| Formula | Space group | System | expt. | Theory | Remark | Result |
|---|---|---|---|---|---|---|
| LaAgO2 | R-3m | - | - | PBE+D3(BJ) | - | calculated Eg 2.84 eV |
| rhombohedral BeSnSe₂ | R-3m, no. 166 | - | - | PBEsol | - | E_f -0.30 eV/atom |
| hexagonal In₆Au₄Rb | P-6m2, no. 187 | - | - | r2SCAN | - | E_f -0.33 eV/atom |
| hexagonal Co₃Pd | P-6m2, no. 187 | - | - | PBE | - | magnetization M 1.35 μB per atom |
| tetragonal AlRuLa₂O₆ | P4/mmm, no. 123 | - | - | r2SCAN | - | magnetization M 0.10 μB per atom |
| orthorhombic NiCeSi₂ | Cmcm, no. 63 | (001) plane strained biaxially by -3% | - | PBE | - | longest Si bond length in the first coordination shell 2.405 Å; εzz (z normal to the (001) plane) 2.050 % |
| cubic WCuSr₂S₆ | Fm-3m, no. 225 | - | - | PBE | - | density 4.709 g/cm^3; mean nearest-neighbor separation 2.577 Å; a 9.537 Å; average nearest-neighbor distance at the 2-coordinate S site 2.384 Å |
| cubic SrZrO3 | Pm-3m | - | SrZrO3 (Pnma): formation enthalpy -1767.3 kJ/mol (298 K) | PBE | - | E_f -3.26 eV/atom |
| orthorhombic Nb₃ZrSi₄ | Pmm2, no. 25 | - | - | PBE | - | volume per atom 16.5 Å³ per atom |
| orthorhombic BaZrO₃ (barium zirconate) | Cmcm, no. 63 | lattice fixed to that of SrZrO₃ | - | PBEsol | - | electron effective mass 0.53 m_0 |
| orthorhombic NbTa₅ | Pmm2, no. 25 | - | - | PET-OMAD-S (machine-learned potential) | - | lowest q = 0 optical phonon frequency ν_opt (minus sign if imaginary) -161.0 cm-1 |
| monoclinic AlInSc₅N₇ | Cm, no. 8 | (001) plane strained biaxially by -0.8% | - | revPBE | - | calculated minimum direct band gap 1.101 eV |
| WS₂ (tungsten disulfide) | - | sheet | - | PBE | - | lowest q = 0 optical phonon frequency ν_opt (minus sign if imaginary) 289.4 cm-1 |
| Sc2Pd3Al3 | P-4m2 | +1.5% biaxial strain in the (001) plane | - | PBE | - | calculated Eg 0.00 eV |
| trigonal MoWZr₂S₈ | P3m1, no. 156 | - | - | GFN1-xTB (tight binding) | doubtful: it relaxed to a cell whose proportions differ from the given one's by over 8% | volume per atom 19.2 Å³ per atom |
| L10 FeNi | P4/mmm, no. 123 | +2% [001] uniaxial strain | - | revPBE | - | calculated Eg 0.00 eV |
| orthorhombic AlCuCo | Pmmm, no. 47 | - | - | PBEsol | - | E_f 0.27 eV/atom |
| rhombohedral ordered AlAs₀.₅Sb₀.₅ | R3m, no. 160 | (11-20) plane strained biaxially by +1% | - | PBE | - | strain energy Es 1.858 meV per atom; average in-plane stress (tensile positive) 1.153 GPa |
| orthorhombic Sn₄Ge₃C₃ | Imm2, no. 44 | - | - | MACE-MPA-0 (machine-learned potential) | doubtful: it relaxed to a cell whose proportions differ from the given one's by over 8% | volume per atom 19.8 Å³ per atom |
| rhombohedral Sb₂SeTe₂ | R3m, no. 160 | - | - | PBE+D3(BJ)+SOC | doubtful: it includes the strain energy of another functional's geometry | energy difference ΔE with respect to the C2/m phase -15.19 meV per atom |
| hexagonal Co₃Rh₃SrAs₄ | P-6m2, no. 187 | - | - | PBE | - | a 7.210 Å; lattice parameter c 3.701 Å |
| MgSnN2 | R3m | +1% biaxial strain in the (11-20) plane | - | LDA | without LO-TO splitting | highest Γ-point phonon frequency 659 cm-1 |
| Ni2GeSi | P21 | +1% biaxial strain in the (001) plane | - | r2SCAN | - | volume per atom 12.0 Å³ per atom |
| cubic ScTe (scandium monotelluride) | Fm-3m, no. 225 | - | - | PET-MAD-S 1.6 (machine-learned potential) | without LO-TO splitting | highest Γ-point phonon frequency 204 cm-1 |
| 2H-SiC | P63mc | started as wurtzite | SiC (3C, F-43m): formation enthalpy -62.7 kJ/mol (298 K) | PBEsol | - | E_f -0.27 eV/atom |
| β1-trinickel silicide | - | - | - | WC | - | ⟨vF⟩ 1.683 10⁵ m/s |
| hexagonal Mn₆TbP₄ | P-6m2, no. 187 | - | - | PBE | - | volume per atom 12.6 Å³ per atom |
| trigonal V₂SrSi₂O₈ | P-3, no. 147 | - | - | r2SCAN | - | maximum site-projected spin moment 1.830 μB |
| tetragonal ZrCo₂Si₂ | I4/mmm, no. 139 | - | - | PBEsol | - | a 3.709 Å; lattice parameter c 9.607 Å; density 6.666 g/cm^3; mean nearest-neighbor separation 2.355 Å; shortest Zr–X distance (X in the first shell) 2.872 Å; longest Zr bond length in the first coordination shell 3.034 Å |
| tetragonal LiKSe | P4/nmm, no. 129 | +0.8% [100] uniaxial strain | unstrained LiKSe (P4/nmm): volume 24.62 Å³/atom (diffraction) | PBE+D4 | - | volume per atom 24.2 Å³ per atom |
| trigonal Mo₃W₂NbC₆ | P3m1, no. 156 | - | - | PBE | - | volume per atom 10.6 Å³ per atom |
| tetragonal ordered Hf₀.₅Zr₀.₅O₂ | P-4m2, no. 115 | (001) plane strained biaxially by -1% | - | PBEsol | - | a 3.534 Å; lattice parameter c 5.177 Å; density 8.572 g/cm^3; mean nearest-neighbor separation 2.057 Å; shortest Hf–X distance (X in the first shell) 2.052 Å; longest Hf bond length in the first coordination shell 2.052 Å |